[DFT (r2SCAN)] BeCP2 (space group I-42d, no. 122): calculated band gap = 1.14 eV
[MACE-MPA-0 (machine-learned potential)] CuGa2Te4 (space group Ama2, no. 40): transverse speed of sound in a polycrystal = 1.628 km/s, elastic Debye temperature = 173.2 K
[DFT (r2SCAN)] In2Pd3Sn3 (space group R-3m, no. 166), under 10 GPa: change in volume = -9.308 %
[MACE-MPA-0 (machine-learned potential)] Ni5Si2 (space group C2/c) (remark: without LO-TO splitting): top optical phonon = 373 cm-1
[DFT (PBEsol)] CoV3 (space group Pm-3n, no. 223), +1% biaxial strain parallel to (110): volume = 12.2 Å³/atom
[MACE-MPA-0 (machine-learned potential)] MnAl2Si (space group P63/mmc): lowest optical phonon at the zone centre (negative if imaginary) = 140.9 cm⁻¹
[HSE06+D3] Kr (krypton) (space group P6_3/mmc, no. 194): density = 2.503 g/cm³, mean distance to the nearest neighbour = 4.283 Å, lattice constant a = 4.283 Å, lattice constant c = 7.000 Å, shortest distance from Kr to another atom = 4.283 Å; vs observed: Kr (P63/mmc): a = 4 Å (film, 26 K); Kr (solid, Fm-3m): density = 3.07 g/cm³ (solidified gas)
[DFT (PBEsol)] CoFeSi (space group Pnma, no. 62), under 5 GPa: longest distance from Si to its first shell of neighbours = 2.533 Å
[DFT (PBEsol)] Sn (tin) (space group Cmcm, no. 63): reflectance at 589 nm = 80.20 %, refractive index at 589 nm = 1.734, extinction coefficient at 589 nm = 5.248, refractive index at 193 nm = 0.270, extinction coefficient at 193 nm = 1.972; vs observed: Sn (I41/amd): refractive index = 1.5 (at 589.3 nm, bulk tin)
[HISS] FeCo (space group Pnma): net moment = 2.43 μB/atom; vs observed: FeCo (CsCl type (B2), Pm-3m): saturation moment per atom = 2.35 μB (atomically ordered)
[DFT (r2SCAN)] Hf6NO (space group R-3, no. 148), under 3 GPa: density of states within about 0.2 eV of the Fermi level = 0.409 states/eV per atom
[r2SCAN+D3(BJ)-ATM] Sc3In2Al2N7 (space group R3m): volume = 10.8 Å³/atom
[GW (G0W0@HSE06)] ordered Hf0.5Zr0.25Ti0.25O2 (space group C2/m, no. 12), +1% biaxial strain parallel to (001): calculated band gap = 4.64 eV
[optB88-vdW] NaHSe (sodium hydrogen selenide) (space group Ama2, no. 40): mean electron mass = 0.30 m_e
[hybrid DFT (HSE06)] MoP2 (space group Pa-3): net moment = 0.77 μB/atom
[AM05] TaVSe5 (space group P-1) (remark: doubtful: it includes the strain energy of another functional's geometry): energy of formation = -0.50 eV/atom
[DFT (r2SCAN)] Co2MnPd5 (space group Cmmm, no. 65): net moment = 1.18 μB/atom
[M06-HF] hexagonal InGaO3 (space group P63/mmc): calculated band gap = 11.35 eV; vs observed: InGaO3 (β-Ga2O3 type, C2/m): band gap = 3.3 eV (approximate)
[DFT (PBEsol)] AlMgScTe4 (space group I-4, no. 82), uniaxial strain ∥ [110]: +1%, transverse dimensions constant: energy relative to the unstrained cell = 0.430 meV/atom, uniaxial stress, positive in tension = 0.437 GPa
[AM05] Al5Mn3 (space group Cmmm, no. 65): density of states within about 0.4 eV of the Fermi level = 0.560 states/eV per atom, largest spin moment on one atom = 2.386 μB
[rev-vdW-DF2] PtSSe (space group P3m1, no. 156), +1.5% biaxial strain parallel to (0001): volume = 19.3 Å³/atom
[DFT (r2SCAN)] Mg2SnSiN4 (space group I-4), -1.5% biaxial strain in the (001) plane: lattice constant a = 4.631 Å, lattice constant c = 8.986 Å, density = 4.333 g/cm³, mean distance to the nearest neighbour = 1.876 Å, shortest distance from Mg to its first shell of neighbours = 2.063 Å, longest distance from Mg to its first shell of neighbours = 2.097 Å
[DFT (r2SCAN)] As2Hf6Si (space group P3, no. 143): density = 12.20 g/cm³, mean distance to the nearest neighbour = 2.728 Å, lattice constant a = 7.194 Å, lattice constant c = 7.589 Å, mean distance from the Si site to its 9 nearest neighbours = 2.766 Å
[DFT (LDA)] ordered Cd0.5Hg0.25Zn0.25S (space group Pm, no. 6), -1.5% biaxial strain parallel to (001): volume = 22.7 Å³/atom